Simulation summary

Within DFT-r2SCAN, α-trisilicon tetranitride (-3% uniaxial deformation along [1-100]) is found to have a volume of 10.3 Å³ per atom. In experiments on unstrained Si3N4 (P31c), the volume is 10.49 Å³/atom (diffraction). Within DFT-PBEsol, VTa3 (space group P2/m) is found to have a lattice constant a of 2.803 Å, a lattice constant b of 4.520 Å, a lattice constant c of 5.329 Å, a density of 14.84 g/cm³, a mean distance to the nearest neighbour of 2.755 Å and a β of the conventional cell of 100.1 °. Zn2SeTe (space group R3m) (biaxially strained by +1.5% in the (0001) plane) was studied in Stillinger-Weber (force field), where its lowest optical phonon at the zone centre (negative if imaginary) equals 75.93 cm⁻¹. Within DFT-PBEsol, NiPt2IrSi4 (space group Pm) (biaxially strained by +0.5% in the (010) plane) is found to have a volume of 14.0 Å³ per atom. Sn2SSe (space group P4/mmm) (at a pressure of 2 GPa) was studied in WC, where its calculated band gap equals 0.00 eV. Within DFT (LDA), InSc2N3 (space group I4/mmm) is found to have a calculated smallest direct gap of 0.474 eV. Within DFT-PBE, rock-salt yttrium(III) nitride is found to have a Poisson's ratio (Hill average) of 0.195, a longitudinal speed of sound in a polycrystal of 7.428 km/s, a transverse speed of sound in a polycrystal of 4.574 km/s and an elastic Debye temperature of 612.0 K. Within DFT-PBEsol, AlGaN2 (space group P3m1) (+2% uniaxial deformation along [0001]) (remark: without LO-TO splitting) is found to have a highest zone-center phonon frequency of 750 cm⁻¹. cubic perovskite caesium lead fluoride (at a pressure of 2 GPa) was studied in PET-MAD-S 1.6+D3(BJ) (machine-learned potential), where its shear modulus (Hill average) equals 19.19 GPa, its Young's modulus (Hill average) equals 51.52 GPa, its elastic constant C11 equals 119.9 GPa, its elastic constant C12 equals 21.74 GPa, its elastic constant C44 equals 8.99 GPa and its Poisson's ratio (Hill average) equals 0.342. ScInN2 (space group P3m1) (-3% biaxial strain in the (0001) plane) was studied in PET-OMAD-S (machine-learned potential), where its volume equals 14.3 Å³ per atom. Cu6Ca2P5 (space group I4/mmm) (biaxially strained by -1% in the (001) plane) was studied in PET-OMat-S (machine-learned potential), where its volume equals 15.0 Å³ per atom. Mn6SbCoO12 (space group P1) was studied in PBE+U, where its volume equals 10.8 Å³ per atom. 4H-carborundum (-3% strain along [0001], no Poisson relaxation) was studied in GW (G0W0@PBE), where its calculated band gap equals 2.96 eV. Experiment gives unstrained SiC (4H, P63mc) a band gap of 3.27 eV (298 K). Within DFT-PBE, CrHfCN (space group Cm) is found to have a largest spin moment on one atom of 2.038 μB. Ti3Al (space group P63/mmc) (-2.25% biaxial strain in the (0001) plane) was studied in MACE-MPA-0 (machine-learned potential), where its energy relative to the unstrained cell equals 15.38 meV/atom and its mean in-plane stress, positive in tension equals -6.813 GPa. IrRe3 (space group I4/mmm) (biaxially strained by +2% in the (001) plane) was studied in DFT-r2SCAN, where its volume equals 14.9 Å³ per atom. ZrAl2MgO6 (space group R32) was studied in DFT-PBE, where its mean electron effective mass equals 0.66 electron masses. Within DFT-PBEsol, Zr2CN (space group P4/mmm) (+2.25% uniaxial deformation along [100]) (remark: without LO-TO splitting) is found to have a highest zone-center phonon frequency of 530 cm⁻¹. Al4GaAs5 (space group Imm2) was studied in PET-MAD-S 1.6+D3(BJ) (machine-learned potential), where its lowest optical phonon at the zone centre (negative if imaginary) equals 69.55 cm⁻¹. Within DFT-PBE, lutetium(III) fluoride (space group P-3m1) is found to have a lattice constant a of 3.873 Å, a density of 6.975 g/cm³, a mean distance to the nearest neighbour of 2.204 Å and a longest distance from F to its first shell of neighbours of 2.413 Å. Measurements on LuF3 (Pnma) find a density of 8.3 g/cm³. AlB2N3 (space group P63mc) (biaxially strained by -0.5% in the (0001) plane) was studied in GW (G0W0@PBEsol), where its calculated band gap equals 5.16 eV. Within DFT-HSE06, a two-dimensional structure of WSeTe (+1% in-plane uniaxial strain perpendicular to the shortest lattice vector) is found to have an ionization potential of 5.15 eV. Within MS2, AlGaZnS4 (space group I-4) is found to have a calculated band gap of 3.45 eV. Co2RuSi6 (space group P-3m1) was studied in DFT (LDA), where its formation energy equals -0.52 eV per atom. ZrMoS5 (space group I4mm) was studied in DFT-PBEsol, where its lattice constant a equals 6.424 Å, its lattice constant c equals 11.72 Å, its density equals 2.386 g/cm³, its mean distance to the nearest neighbour equals 2.276 Å, its shortest distance from S to its first shell of neighbours equals 2.202 Å and its longest distance from S to its first shell of neighbours equals 2.434 Å. A two-dimensional structure of indium(II) sulfide was studied in DFT-PBE, where its mean in-plane Young's modulus of the sheet equals 52.95 N/m. Cd3HgSTe3 (space group Pm) was studied in DFT-PBEsol, where its bulk modulus equals 45 GPa. HgPbSeTe (space group P3m1) was studied in PET-OMat-S (machine-learned potential), where its volume equals 39.3 Å³ per atom. cadmium difluoride (space group P3121) was studied in GW (G0W0@PBE), where its calculated band gap equals 4.34 eV. Measurements on CdF2 (Fm-3m) find a band gap of 7.8 eV (an indirect gap, at an unstated temperature). Within PBE+D3, magnesium silicon nitride (space group R3m) (remark: without LO-TO splitting) is found to have a highest zone-center phonon frequency of 1043 cm⁻¹. In experiments on MgSiN2 (wurtzite-derived orthorhombic, Pna21), the highest zone-centre phonon is 1026 cm⁻¹ (powder, Raman). Ge3Ga2Te6 (space group R3m) ((0001)-plane biaxial strain: +2%, cell clamped out of plane) was studied in vdW-DF-cx, where its density of states within about 0.4 eV of the Fermi level equals 0.331 states/eV per atom, its energy relative to the unstrained cell equals 7.896 meV/atom and its mean in-plane stress, positive in tension equals 2.124 GPa. Within DFT-r2SCAN, In6PAs4Sb (space group Pm) ((001)-plane biaxial strain: +2%, cell clamped out of plane) is found to have an energy relative to the unstrained cell of 9.326 meV/atom and a mean in-plane stress, positive in tension of 2.473 GPa.